Computed values

When Hf4MoPb2W [P4/mmm] (+3% equibiaxial strain in (100)) is calculated with DFT-PBEsol, the cell volume per atom is 20.5 Å^3/atom. We ran DFT-r2SCAN on Y2PtZn [P4/mmm] and found that its cell volume per atom is 21.9 Å^3/atom. We ran MACE-MPA-0 (machine-learned potential) on NiRh3 [P63/mmc] (at a pressure of 8 GPa) and found that its cell volume per atom is 13.1 Å^3/atom. We ran DFT-r2SCAN on Ag12CuIn3 [P4/mmm] (+2.4% [110] uniaxial strain) and found that its cell volume per atom is 17.9 Å^3/atom. We ran DFT-r2SCAN on D022 NbPd3 [I4/mmm] and found that its cell volume per atom is 15.3 Å^3/atom. Measurements on it find a volume of 15.01 Å³/atom (diffraction). When Sr2HfSnSe6 [P4mm] is calculated with optPBE-vdW, the cell volume per atom is 30.3 Å^3/atom. We ran PET-MAD-S 1.6 (machine-learned potential) on hexagonal OZr (+1% equibiaxial strain in (0001)) and found that its cell volume per atom is 13.2 Å^3/atom. As measured, unstrained OZr (Fm-3m) has a volume of 12.33 Å³/atom (diffraction). We ran PBEsol+D3 on alpha-CsPbI3 [Pm-3m] and found that its cell volume per atom is 47.6 Å^3/atom. In the lab, CsPbI3 (Pnma) shows a volume of 47.46 Å³/atom (295 K, diffraction). When Pb2FeNbO6 [Fm-3m] is calculated with MS1 (remark: not the ground state; doubtful: the cell isn't fully relaxed), the cell volume per atom is 12.4 Å^3/atom. When Cs2Cu2Te4Zr [C2] is calculated with PET-OMAD-S (machine-learned potential), the cell volume per atom is 32.7 Å^3/atom. We ran DFT-PBEsol on C3SiZr8 [R-3m] and found that its cell volume per atom is 18.3 Å^3/atom. We ran PET-OMAD-S (machine-learned potential) on Cd2Se3Te2Zn3 [R3m] (at a pressure of 1.5 GPa) and found that its cell volume per atom is 26.1 Å^3/atom.